{"compound": "tetragonal AlGaAs₂", "space_group": "P4̄m2, tetragonal", "system": "-4.5% biaxial strain in the (001) plane, other dimensions held", "method": "DFT-PBEsol", "remark": "without LO-TO splitting", "highest optical phonon frequency at Γ [cm^-1]": 428}
{"compound": "ZrCl4", "space_group": "P2/c", "system": "on the lattice of SnCl4", "method": "PBE+D3(BJ)", "remark": "without LO-TO splitting", "highest optical phonon frequency at Γ [cm^-1]": 396}
{"compound": "trigonal AlNbTi₂C₂", "space_group": "P3m1, trigonal", "method": "SevenNet-0 (machine-learned potential)", "remark": "without LO-TO splitting", "highest optical phonon frequency at Γ [cm^-1]": 646}
{"compound": "orthorhombic CuFeRe₂", "space_group": "Pmm2, orthorhombic", "method": "MACE-MPA-0 (machine-learned potential)", "remark": "without LO-TO splitting", "highest optical phonon frequency at Γ [cm^-1]": 213}
{"compound": "tetragonal diplatinum silicide", "method": "DFT (r2SCAN)", "remark": "without LO-TO splitting", "highest optical phonon frequency at Γ [cm^-1]": 333}
{"compound": "InGaAs2", "space_group": "P3m1", "system": "-0.8% biaxial strain in the (0001) plane", "method": "DFT-PBEsol", "remark": "without LO-TO splitting", "highest optical phonon frequency at Γ [cm^-1]": 252}
{"compound": "tetragonal MnPd", "space_group": "P4/mmm, tetragonal", "system": "on the lattice of NiMn", "method": "CHGNet 0.3.0 (machine-learned potential)", "remark": "without LO-TO splitting", "highest optical phonon frequency at Γ [cm^-1]": 240}
{"compound": "Pd2GeSi", "space_group": "Pmm2", "method": "PET-OMat-S (machine-learned potential)", "remark": "without LO-TO splitting", "highest optical phonon frequency at Γ [cm^-1]": 306}
{"compound": "alpha-magnesium antimonide", "system": "-0.5% biaxial strain in the (11-20) plane", "method": "PET-OMat-S (machine-learned potential)", "remark": "without LO-TO splitting", "highest optical phonon frequency at Γ [cm^-1]": 239}
{"compound": "Ti3Zn", "space_group": "Pmm2", "method": "PET-OMat-S (machine-learned potential)", "remark": "without LO-TO splitting", "highest optical phonon frequency at Γ [cm^-1]": 238}
{"compound": "rock-salt HfC", "space_group": "Fm-3m", "method": "DFT-PBE", "remark": "without LO-TO splitting", "highest optical phonon frequency at Γ [cm^-1]": 432}
{"compound": "tetragonal CoYGe₅", "space_group": "P4/mmm, tetragonal", "method": "PET-OMat-S (machine-learned potential)", "remark": "without LO-TO splitting", "highest optical phonon frequency at Γ [cm^-1]": 220}
{"compound": "hexagonal SnSb (tin antimonide)", "space_group": "P6/mmm, hexagonal", "method": "DFT-PBEsol", "remark": "without LO-TO splitting", "highest optical phonon frequency at Γ [cm^-1]": 132}
{"compound": "cubic perovskite yttrium orthoaluminate", "method": "DFT-PBEsol", "remark": "without LO-TO splitting", "highest optical phonon frequency at Γ [cm^-1]": 806}
{"compound": "cubic silver(I) oxide", "system": "+1.6% biaxial strain in the (001) plane, other dimensions held", "method": "MACE-MPA-0+D3(BJ) (machine-learned potential)", "remark": "without LO-TO splitting", "highest optical phonon frequency at Γ [cm^-1]": 490, "measured": "unstrained Ag2O (Pn-3m): highest zone-centre phonon 540 cm⁻¹ (powder, 300 K, far-infrared absorption)"}
{"compound": "RuPtGeSi", "space_group": "Pmn21", "method": "SevenNet-0 (machine-learned potential)", "remark": "without LO-TO splitting", "highest optical phonon frequency at Γ [cm^-1]": 323}